When Os2HfSi [Fm-3m] is calculated with r²SCAN+rVV10, the formation energy is -0.52 eV/atom.

When Ir2O3F [P2/m] is calculated with DFT-r2SCAN, the largest atomic moment is 0.21 μB, the magnetisation is 0.00 T, the size of the spin polarisation at Fermi level is 0.00 % and the lead of parallel spins over the best other order is -5 meV per magnetic atom.

When AlMnO3 [Pnma] is calculated with DFT-r2SCAN, the magnetic moment is 0.00 μB/atom.

We ran r²SCAN+U on AlCo2LaO5 [Cc] and found that its volume is 10.7 Å³/atom.

When RhScNiO5 [Pbam] is calculated with r²SCAN+U, the calculated band gap is 0.00 eV.

When Sr2Mo2O5 [Pbam] is calculated with DFT-r2SCAN (remark: the magnetic order is undecided), the largest atomic moment is 0.32 μB, the magnetisation is 0.04 T, the size of the spin polarisation at Fermi level is 34 % and the lead of parallel spins over the best other order is 0.0 meV per magnetic atom.

We ran DFT-r2SCAN on InMn3Cs3AsF9 [C222] and found that its shear modulus is 29 GPa and its Young's modulus is 75 GPa.

As measured, Rh2CuO4 (I41/amd) has an ordered moment of 0.56 μB (tetragonally distorted spinel, powder, for Cu, 4 K, neutron scattering). When tetragonal spinel Rh2CuO4 is calculated with r²SCANh, the largest atomic moment is 0.63 μB, the magnetisation is 0.00 T and the lead of parallel spins over the best other order is -6 meV per magnetic atom.

When V6BaO16 [P-1] is calculated with r²SCAN+U, the shear modulus is 22 GPa and the Young's modulus is 57 GPa.

When Ni8Fe12Mg3B6 [Fm-3m] is calculated with DFT-r2SCAN, the largest atomic moment is 2.70 μB, the magnetisation is 1.31 T, the size of the spin polarisation at Fermi level is 57 % and the lead of parallel spins over the best other order is 71 meV per magnetic atom.

When Pd3NdH4 [Fm-3m] is calculated with r²SCAN+rVV10, the volume is 11.2 Å³/atom.

We ran PBEsol+DMFT at 300 K with a fixed double counting on Ti4InNa2Rb2SbTe8 [Cm] (double counting: fixed, kelvin: 300) and found that its magnetic ions' share of the states at the poorer edge of the gap by DMFT, taken as 0 if there is no gap or a wide band sets it is 0.00 %.

We ran r²SCANh on SnMn2Cs2GeF6 [C222_1] and found that its calculated band gap is 1.76 eV.

When Fe3(OH)9·H2O [R3] is calculated with r²SCAN+U+rVV10, the density is 2.71 g/cm³ and the energy above competing phases is 55 meV/atom.

We ran r²SCAN+U on Cu2Y2O5 [Pbam] and found that its density is 6.35 g/cm³ and its energy above competing phases is 132 meV/atom.

When IrMgAs2Se6 [P2_1] is calculated with r²SCAN+rVV10, the formation energy is -0.40 eV/atom.

We ran DFT-r2SCAN on Ga2TaGe2 [Pnma] and found that its volume is 18.1 Å³/atom.

When Rh6RuCoFe8 [Pm-3m] (double counting: fixed, bands: r2scan, kelvin: 600) is calculated with r²SCAN+DMFT at 600 K with a fixed double counting, the magnetic ions' share of the states at the poorer edge of the gap by DMFT, taken as 0 if there is no gap or a wide band sets it is 0.00 % and the mean lasting moment of the Fe atoms by DMFT is 2.70 μB.

We ran DFT-HSE06 on TcMgO3 [R3c] and found that its formation energy is -2.07 eV/atom.

We ran r²SCAN+U on RuInNi2O6 (01-15) [R3] (remark: may be polar) and found that its surface energy is 1.48 J/m2.

When MoMnO4 [Cmcm] is calculated with DFT-r2SCAN, the largest atomic moment is 4.07 μB, the magnetisation is 0.00 T and the lead of parallel spins over the best other order is -20.7 meV per magnetic atom.

We ran PBEsol+DMFT at 600 K with a fixed double counting, paramagnetic on MnSi2 [C2/m] and found that its paramagnet's gap by DMFT is 0.0 eV, its largest instantaneous local moment along one axis by DMFT is 1.76 μB and its paramagnet's largest lasting local moment along one axis by DMFT is 0.00 μB.

When AlAgCo6 [R-3m] is calculated with DFT-r2SCAN, the bulk modulus is 171 GPa.

When Ti4ScP5 [R-3m] is calculated with r²SCAN+rVV10, the density is 4.07 g/cm³, the energy above competing phases is 25 meV/atom, the cohesive energy is 5.54 eV/atom and the states at Fermi level is 0.49 per eV per atom.

We ran DFT-r2SCAN on Zr2Sb2O7 [P42/ncm] and found that its magnetic moment is 0.00 μB/atom.

We ran DFT-r2SCAN on Fe2CuTlSe2S2 [P2] and found that its magnetic moment is 0.00 μB/atom.

We ran r²SCAN+U on Ta10Cu9F60 [P-1] and found that its bulk modulus is 14 GPa.

As measured, MnGe (B20 cubic, P213) has an ordered moment of 1.83 μB (for Mn, 10 K, neutron powder diffraction). As measured, MnGe (cubic B20 (FeSi type), P213) has a saturation moment per atom of 1 μB (ceramic, high-field magnetisation). When MnGe [P6_3/mmc] is calculated with DFT-r2SCAN, the largest atomic moment is 3.31 μB, the magnetisation is 1.10 T, the size of the spin polarisation at Fermi level is 25 % and the lead of parallel spins over the best other order is 46.6 meV per magnetic atom.

When InMg3LaAs4 [Pnma] is calculated with r²SCAN+rVV10, the volume is 26.3 Å³/atom.

We ran DFT-r2SCAN on VLiSiO4 [Cmcm] and found that its formation energy is -2.75 eV/atom.

When W3Al2N6 [P6_322] is calculated with DFT-r2SCAN, the formation energy is -0.96 eV/atom.

We ran r²SCAN+rVV10 on Bi2Cd2LiNa3O [Immm] and found that its formation energy is -0.70 eV/atom.